Q: What does vdW-DF-cx give for defect chalcopyrite zinc selenogallate [#82]?
A: The heat of formation is -0.61 eV/atom.

Task: estimate the DFT-HSE06 result for ZrI3 [Pmmn].
Answer: V/N 46.5 Å³ per atom
When ZrI3 (P63/mcm) is measured, the volume is 37.78 Å³/atom (diffraction).

Q: What does r2SCAN+D3 give for monoclinic F₆GdK₃ [#14]?
A: The a is 6.299 Å, the lattice parameter b is 6.589 Å, the lattice parameter c is 10.754 Å and the β is 123.88 °.
As measured, F6GdK3 (P21/c) has a = 6.376, b = 6.592 Å (single crystal, single-crystal X-ray diffraction, on the paper's own axes).

Task: estimate the r2SCANh result for kagome Fe₃Sn₂.
Answer: V/N 16.9 Å³ per atom

Q: What does PBEsol, Reuss's bound at 300 K, on the crystal relaxed again in that give for beta-cobalt monoaluminide?
A: The bulk elastic modulus is 185 GPa.
Measurements on CoAl (Pm-3m) find a bulk modulus of 162 GPa.

Q: What does optB88-vdW give for hexagonal Co₃V [#194]?
A: The heat of formation is -0.20 eV/atom.

Task: estimate the SCAN result for AlB2-type magnesium diboride [#191].
Answer: compressional wave velocity vp 11.0 km/s, transverse sound velocity 6.87 km/s and θD 1037 K
Measurements on it find a Debye temperature of 750 K (AlB2 type, calorimetric, specific heat).

Task: estimate the DFT-r2SCAN result for wolframite-type magnesium wolframate.
Answer: isotropic shear modulus 67.1 GPa, polycrystalline Young's modulus E 175 GPa, effective isotropic Poisson ratio 0.305, single-crystal elastic constant C11 232 GPa, single-crystal elastic constant C12 102 GPa and single-crystal elastic constant C13 103 GPa

Task: estimate the r2SCAN+D3 result for Heusler CuRh₂Sn [#225].
Answer: V/N 14.3 Å³ per atom
Measurements on CuRh2Sn (Fm-3m) find a volume of 14.51 Å³/atom (diffraction).

Task: estimate the rVV10 result for orthorhombic GaY [#63].
Answer: heat of formation -0.62 eV/atom
Experimentally, it has a formation enthalpy of -140 kJ/mol (powder, high-temperature direct synthesis calorimetry).

Task: estimate the r2SCAN+D4 result for tetragonal anhydrous lithium hydroxide [#129].
Answer: a 3.501 Å and lattice parameter c 4.206 Å
In the lab, it shows a = 3.557, c = 4.349 Å (tetragonal).

Task: estimate the vdW-DF2 result for beta-dibarium titanate.
Answer: heat of formation -3.40 eV/atom
As measured, Ba2TiO4 (P21/c) has a formation enthalpy of -538 kcal/mol, or -3.333 eV/atom (298 K).